Ag-Ga compound Ag5Ga3 [Immm] by r2SCAN => volume 17.1 A^3/atom
CFK3O3 [R-3c] by r2SCAN => band gap pressure coefficient 148 meV/GPa, calculated hydrostatic deformation potential of the gap (dE_g/dlnV) -5.10 eV, calculated volume deformation potential of the minimum direct band gap -5.10 eV, bulk modulus (K) 34.4 GPa
Eu2IP [R-3m] by r²SCAN+rVV10 => small-sphere absorption in water over the 400–700 nm range 8.3 μm²/μm³, small-sphere absorption in water over the 700–1350 nm range 6.2 μm²/μm³
Ba-Cu-Bi compound BaCuBi2 [P4/nmm] by r²SCAN+rVV10 => n(Ba 5p) per atom summed over filled states 6.0, barium 5p band centre (filled states only, Fermi level at zero) -13.45 eV, n(Cu 3d) per atom summed over filled states 9.8, copper 3d band centre (filled states only, Fermi level at zero) -2.88 eV, n(Bi 6s) per atom summed over filled states 1.8, bismuth 6s band centre (filled states only, Fermi level at zero) -10.59 eV
AlBHO9P2Rb [P21/c] by r2SCAN => volume 11.9 A^3/atom [measured: volume = 11.83 Å³/atom (295 K, diffraction)]
Mg6GaSn2 [Immm], 119Sn Mössbauer spectrum by r2SCAN => isomeric shift of Sn referred to CaSnO3 or SnO2 1.82 mm/s, Sn Mössbauer ΔEQ 0.16 mm/s, Sn-site Vzz -1.92 ×10²¹ V/m², quadrupole asymmetry parameter for tin 0.39
V-Ni-Rh-Pt compound VNiRhPt [I-4m2] by r2SCAN => Fermi-level density of states 0.82 per eV per atom
C12H20CoN6O8S2 [C2/m] by r²SCAN+rVV10 => magnitude of CQ(S) 35.9 MHz, max. NQR freq. (S) 18.0 MHz